DFT results

La3ThO6I (space group Cmcm, No. 63) by r²SCAN => average volume per atom 21.0 Å³/atom
CoZn3 (space group P63/mmc, No. 194) by r2SCAN+rVV10 => average volume per atom 12.6 Å³/atom
RbNi2GeO3(AsO4) (space group R-3, No. 148) by r2SCAN+U+rVV10 => average volume per atom 12.8 Å³/atom
CaLuAlO4 (space group Pnma, No. 62) by HSE => average volume per atom 13.3 Å³/atom
Zr4WC5 (space group C2/m, No. 12) by r²SCAN => average volume per atom 12.4 Å³/atom
Sr16BeCr7W8O48 (space group I4/m, No. 87) by r2SCAN+U => average volume per atom 12.0 Å³/atom
CoMn2O6 (space group P42/mnm) by r2SCAN+U => average volume per atom 9.0 Å³/atom
LaMn2Ni3 (space group Cmmm, No. 65) by r²SCAN => average volume per atom 15.7 Å³/atom
SrCa2WO6 (space group R3) by HSE => average volume per atom 13.6 Å³/atom
Pt3Pb2Te2 (space group R-3m) by r²SCAN => average volume per atom 23.9 Å³/atom
Hf5Os6Ga2 (space group I4/mmm, No. 139) by GGA-PBEsol => average volume per atom 16.1 Å³/atom
Ti6CuHgC3Bi (space group R3m, No. 160) by r²SCAN => average volume per atom 14.5 Å³/atom
Ni5Rh2O8 (space group Immm, No. 71) by r2SCAN+U => average volume per atom 9.9 Å³/atom
D024 HfPd3 (space group P63/mmc) by r²SCAN => average volume per atom 15.7 Å³/atom; vs observed: volume = 15.57 Å³/atom (diffraction)
La12CoNi9Ir2Al12 (space group Pm, No. 6) by r2SCAN+rVV10 => average volume per atom 19.9 Å³/atom
AgMo6Te6 (space group C2/m, No. 12) by r2SCAN+D4 => average volume per atom 25.3 Å³/atom; vs observed: volume = 24.63 Å³/atom (diffraction)
CsEuF4 (space group Pnma, No. 62) by r²SCAN => average volume per atom 16.8 Å³/atom
GaWN3 (space group Cmme) by r²SCAN => average volume per atom 17.7 Å³/atom
CsBa6TiRu4O18 (space group P-3m1, No. 164) by GGA-PBEsol => average volume per atom 15.2 Å³/atom
FeIn2GaO6 (space group R3) by r2SCANh => average volume per atom 11.2 Å³/atom
SrFeO4 (space group P21/c, No. 14) by r2SCAN+U => average volume per atom 14.2 Å³/atom
CuSi2O5 (space group P21/c, No. 14) by r2SCAN+U+rVV10 => average volume per atom 12.0 Å³/atom
Mo25Re3 (space group Amm2, No. 38) by r²SCAN => average volume per atom 15.6 Å³/atom
double perovskite Ba2NiMoO6 (space group Fm-3m, No. 225) by r²SCAN => average volume per atom 13.0 Å³/atom; vs observed: volume = 13.03 Å³/atom (diffraction)